Computed values

Crystal & Symmetry & Functional & Result & observed \\
\hline
RbCuFe(PO$_4$)$_2$ & #14 & r²SCAN+U & elastic constant (C11) 94.3 GPa; elastic constant (C12) 60.2 GPa; elastic constant (C13) 41.5 GPa; elastic constant (C22) 163 GPa; elastic constant (C23) 66.5 GPa; elastic constant (C33) 193 GPa & - \\
Ba$_2$AgAu$_6$Bi & #12 & r2SCAN & states at Fermi level with spin-orbit coupling 0.32 per eV per atom & - \\
ordered MoTe$_{0.5}$Se$_{1.5}$ & #6 & r²SCAN+rVV10 & theoretical band gap with spin-orbit coupling 0.00 eV & MoTe0.5Se1.5 (alloy, P63/mmc): optical gap = 1.42 eV (1 layer, photoluminescence peak) \\
Cs2KAcCl6 & P21/c & r²SCAN+rVV10 & field gradient Vzz (Cs) -2.62 ×10²¹ V/m²; field gradient's asymmetry (Cs) 0.32; quadrupole coupling size (Cs) 0.217 MHz; highest NQR line (Cs) 0.046 MHz; field gradient Vzz (K) 0.44 ×10²¹ V/m²; field gradient's asymmetry (K) 0.41 & - \\
Sr$_2$CaNi$_9$ & #166 & r2SCAN & elastic constant (C11) 153 GPa; elastic constant (C12) 81.1 GPa; elastic constant (C13) 69.1 GPa; elastic constant (C33) 172 GPa; elastic constant (C44) 46.4 GPa; elastic constant (C14) 8.6 GPa & - \\
Pd8As2Se & C2/m & r2SCAN & unscreened plasma energy of free electrons 3.79 eV; least unscreened plasma energy over polarisations 3.08 eV; plasmonic quality −ε1/ε2 at 633 nm 0.19; sunlight absorbed by an opaque piece 41 %; daylight through a 10 nm film 29 %; width of hyperbolic range 0.00 eV & - \\
Cl$_6$KTbTl$_2$ & P2$_1$/c & r²SCAN+rVV10 & electrons per atom (filled shells, Cl 3p) 5.5; band centre from the valence band top (filled shells, Cl 3p) -1.59 eV & - \\
K$_2$NdErSe$_4$ & #10 & r²SCAN+rVV10 & electron density of states mass 0.99 m_e; effective density of conduction states at 300 K 2.5e+19 per cm³; distance to the next conduction band 0.04 eV; hole mass 0.72 m_e; hole density of states mass 1.3 m_e; effective density of valence states at 300 K 3.9e+19 per cm³ & - \\
LaPtSi2 & Cmcm & r2SCAN & states at the Fermi level 0.33 per eV per atom & - \\
NiIrCl$_6$ & #163 & r²SCAN+U+rVV10 & net magnetic moment 0.1 μB per atom & - \\
Ca$_4$RhPt & #15 & r2SCAN & formation energy -0.6 eV per atom & - \\
MoNi$_2$Ir & #119 & r2SCAN & permittivity at 633 nm (ε1) 11; permittivity at 633 nm (ε2) 37 & - \\
Ca2AlTaO6 & C2/m & r2SCAN & formation energy -3.4 eV per atom & - \\
Ag$_2$Pd$_{14}$Te$_9$ & #87 & r2SCAN & resistivity times mean free path along worst axis 45.5 ×10⁻¹⁶ Ω m² & - \\
ordered Hf$_{0.75}$Zr$_{0.25}$As$_{0.5}$P$_{0.5}$ & #156 & r2SCAN & interband ε2 (3 eV) 11; interband ε2 (5 eV) 9.9 & - \\
TaMnNiPt & Pmmm & r2SCAN & wavelength (dip in reflectance) 610 nm; reflectance (dip in reflectance) 56 % & - \\
Mg2ZrPd & F-43m & r2SCAN & formation energy -0.3 eV per atom & - \\
RbMnRhAs$_2$ & #119 & HSE06 & theoretical band gap 0.0 eV & - \\
LaYAu2 & P4/mmm & r2SCAN & reflectance (450 nm) 55 %; reflectance (550 nm) 54 %; reflectance (633 nm) 53 %; reflectance (650 nm) 53 % & - \\
Ca$_2$ZnGe$_2$O$_7$ & #113 & r2SCAN & gap slope with pressure 4.2 meV/GPa; theoretical gap slope with log volume -0.37 eV; theoretical least direct gap slope with log volume -0.37 eV; hydrostatic bulk modulus 88.8 GPa & - \\
Ba$_2$Fe$_2$As$_4$O$_{11}$ & #140 & r²SCAN+U & distance to the next valence band of its spin 0.00 eV & - \\
K2LaNb5O15 & P4/mbm & r2SCAN & electron density of states mass 2.8 m_e; effective density of conduction states at 300 K 1.2e+20 per cm³; distance to the next conduction band 0.00 eV; hole mass 3.3 m_e; hole density of states mass 5.6 m_e; effective density of valence states at 300 K 3.3e+20 per cm³ & - \\
CuAuTe$_4$ & #13 & r²SCAN+rVV10 & mean Bader basin volume (Cu) 15.3 Å³; mean Bader basin volume (Au) 23.7 Å³; mean Bader basin volume (Te) 30.3 Å³ & - \\
RbNaZn3O4 & Cm & HSE06 & theoretical band gap 2.9 eV & - \\
HfPt$_9$Al$_2$ & #123 & r2SCAN & states at the Fermi level per eV per atom of its element (Hf 5d) 0.11; states at the Fermi level per eV per atom of its element (Pt 5d) 0.64; states at the Fermi level per eV per atom of its element (Al 3p) 0.059 & - \\
Bi$_4$ZnO$_9$ & #13 & r2SCAN & electron mass (at 12° from the normal to the bc plane) 0.77 m_e; electron mass (along b) 1.5 m_e; electron mass (at 12° from c) 4.1 m_e & - \\
LaPdGa$_4$ & #63 & r2SCAN & resistivity times mean free path along worst axis 24.9 ×10⁻¹⁶ Ω m² & - \\
FeIrPd & #129 & r2SCAN & mean Bader charge (Fe) 0.74 e; mean Bader charge (Ir) -0.41 e; mean Bader charge (Pd) -0.33 e & - \\
Ag$_3$Al$_5$ & #8 & r2SCAN & bulk modulus 101 GPa & - \\
ordered Ge$_{0.4375}$Si$_{0.5625}$ & #1 & HSE06 & theoretical least direct gap 1.11 eV; theoretical band gap with spin-orbit coupling 1.00 eV & - \\
BaGeO$_2$S & #63 & r2SCAN & electrons per atom (filled shells, Ba 5p) 5.9; band centre from the valence band top (filled shells, Ba 5p) -11.39 eV; electrons per atom (filled shells, Ge 4s) 0.7; band centre from the valence band top (filled shells, Ge 4s) -7.91 eV; electrons per atom (filled shells, Ge 4p) 1.1; band centre from the valence band top (filled shells, Ge 4p) -4.30 eV & - \\
Ge$_2$MoF$_8$ & #2 & r²SCAN+U+rVV10 shifted to the HSE06 gap & refractive index at long wavelengths 1.75; electronic permittivity 3.05; refractive index at 589 nm 1.79; birefringence at long wavelengths 0.100; birefringence at 589 nm 0.118; onset of direct absorption at 1 per μm 3.25 eV & - \\